Crystal; Space group; Functional; Result; measured
Na₃YU₂Te₆; C2/m; r²SCAN+rVV10; E_f -1.29 eV atom⁻¹; -
FrK2Cu3As2; R-3m; r²SCAN+rVV10; E_f -0.37 eV atom⁻¹; -
C₅H₉N₃O₂; P2₁/c; r²SCAN+rVV10; mean atomic volume 8.6 A^3/atom; volume = 9.43 Å³/atom (296 K, diffraction)
Y2Mg2Ge3; C2/m; r2SCAN; "CIE L* 73; CIELAB a* (+ red, − green) 3; CIE b* 3; colour coordinate C* (CIELAB) 4"; -
CaNi2RhGa4; R-3m; r2SCAN; "Ca 3d PDOS at EF (states/eV/Ca atom) 0.24; Ni 3d PDOS at EF (states/eV/Ni atom) 0.56; Rh 4d PDOS at EF (states/eV/Rh atom) 0.53; Ga 4s PDOS at EF (states/eV/Ga atom) 0.061; Ga 4p PDOS at EF (states/eV/Ga atom) 0.27"; -
Na3Y3TeS8; R-3m; r2SCAN; "electric field gradient Vzz at Te -4.81 ×10²¹ V/m²; ηQ(Te) 0.00"; -
Ba₃Zn₉In₂; Immm; r2SCAN; resistivity × MFP, worst axis 33.3 ×10⁻¹⁶ Ω m²; -
pyrochlore lanthanum cerate; -; r2SCAN; E_f -3.69 eV atom⁻¹; -
YGa₄; Imma; r2SCAN; "reflectance at a wavelength of 450 nm 71 %; reflectance at a wavelength of 550 nm 73 %; reflectance at a wavelength of 633 nm 73 %; reflectance at a wavelength of 650 nm 73 %"; -
Ag3V4O12; P1; r2SCAN; "C44 24.9 GPa; C55 25.2 GPa; C66 13.7 GPa; C14 -19.7 GPa; C15 8.7 GPa; C16 -9.1 GPa"; -
KSm(SO₄)₂·H₂O; P2₁/c; r²SCAN shifted to the HSE06 gap; "n (E ∥ b, λ = 589 nm) 1.59; 589 nm refractive index for polarization 53° off the c-axis 1.61; refractive index at 589 nm in a direction 24° from the a axis 1.63"; refractive index = 1.578 (single crystal, at 591 nm, middle principal value, 298 K)
Ba₂₁Al₄₀; P31m; r2SCAN; "n(Ba 5p) per atom summed over filled states 5.9; EF-referenced center of mass of the occupied Ba 5p partial DOS -14.01 eV; n(Al 3p) per atom summed over filled states 2.6; EF-referenced center of mass of the occupied Al 3p partial DOS -2.39 eV"; -
Sr2NpS4; Pbam; r²SCAN+rVV10; E_f -2.20 eV atom⁻¹; -
La₂Pd₅Sn₃; Ibam; r2SCAN; E_f -0.80 eV atom⁻¹; -
La₃YSn₂; Ibam; r2SCAN; "Y–Sn nearest-neighbor distance 3.28 angstrom; La–Sn nearest-neighbor distance 3.36 angstrom"; -
MnFeTi₂O₆; P1; r²SCAN+U; "average Bader volume per Mn atom 9.8 Å^3; average Bader volume per Fe atom 9.5 Å^3; average Bader volume per Ti atom 7.0 Å^3; average Bader volume per O atom 12.4 Å^3"; -
Li₂CrO₂; Immm; r²SCAN+U shifted to the HSE06 gap; "na(589 nm) 1.99; n (E ∥ b, λ = 589 nm) 2.19; refractive index nc at 589 nm 1.92"; -
Y₃Pt₃Al₈; C2/m; r2SCAN; "average QTAIM charge of Y 1.62 e; average QTAIM charge of Pt -3.66 e; average QTAIM charge of Al 0.76 e"; -
Tl₂B₂Se₇; C2/c; HSE06; computed Eg 2.04 eV; -
Mg₆NiAg₂; P6̄2m; r2SCAN; "average Bader volume per Mg atom 7.5 Å^3; average Bader volume per Ni atom 41.5 Å^3; average Bader volume per Ag atom 40.1 Å^3"; -
C₃H₇ClN₆; C2/m; r²SCAN+rVV10; "n(Cl 3p) per atom summed over filled states 5.7; centroid of the occupied Cl 3p PDOS (E_VBM = 0) -0.67 eV"; -
Ba₅AuZn₄; P4/mmm; r2SCAN; resistivity × MFP, worst axis 20.9 ×10⁻¹⁶ Ω m²; -
SrCr₂F₆; C2/m; r²SCAN+U; mean atomic spin moment of chromium including its induced spin density 4 μ_B; -
C₂O₂Cl₂; Pbca; HSE06; "computed minimum direct energy gap 4.21 eV; computed band gap with SOC 4.20 eV"; -
LiUNbO₆; P2₁/c; r²SCAN shifted to the HSE06 gap+SOC; "refractive index in the long-wavelength limit 2.04; high-frequency dielectric constant ε∞ 4.15; index of refraction at 589 nm 2.10; zero-frequency electronic birefringence Δn(0) 0.036; optical anisotropy Δn (589 nm) 0.004; Abbe value 22"; -
Li3Ba2MgBi4; P-4m2; r²SCAN+rVV10; "unscreened Drude plasma frequency ħω_p 4.46 eV; smallest eigenvalue of the unscreened plasma frequency tensor 0.13 eV; lowest plasmon energy ħω_pl 11.09 eV; opaque-surface solar absorptance α_sol 54 %; visible light transmittance of a 10 nm film 49 %; hyperbolic bandwidth 1.16 eV"; -
BaAg₃S₃; P6₃/m; r²SCAN+rVV10; resistivity × MFP, worst axis 121 ×10⁻¹⁶ Ω m²; -
Sc₅MgRu₄; P4/mmm; r2SCAN; "n(Sc 3d) per atom summed over filled states 1.8; EF-referenced center of mass of the occupied Sc 3d partial DOS -1.78 eV; n(Ru 4d) per atom summed over filled states 7.6; EF-referenced center of mass of the occupied Ru 4d partial DOS -1.79 eV"; -
Ba₂PtAs₃; Fmmm; r²SCAN+rVV10; "n(As 4p) per atom summed over filled states 4.0; EF-referenced center of mass of the occupied As 4p partial DOS -2.95 eV"; -
CuMnIrS₄; Imma; r2SCAN; "C11 158 GPa; C12 63.2 GPa; C13 71.1 GPa; C22 190 GPa; C23 79.0 GPa; C33 154 GPa"; -
Ra₂PbCeO₆; R3̄; r²SCAN shifted to the HSE06 gap; "refractive index for 589 nm light polarised normal to the c axis 2.21; refractive index nc at 589 nm 2.20"; -
C₅H₆OS₂; P2₁/c; r²SCAN+rVV10; mean atomic volume 10.8 A^3/atom; volume = 11.41 Å³/atom (100 K, diffraction)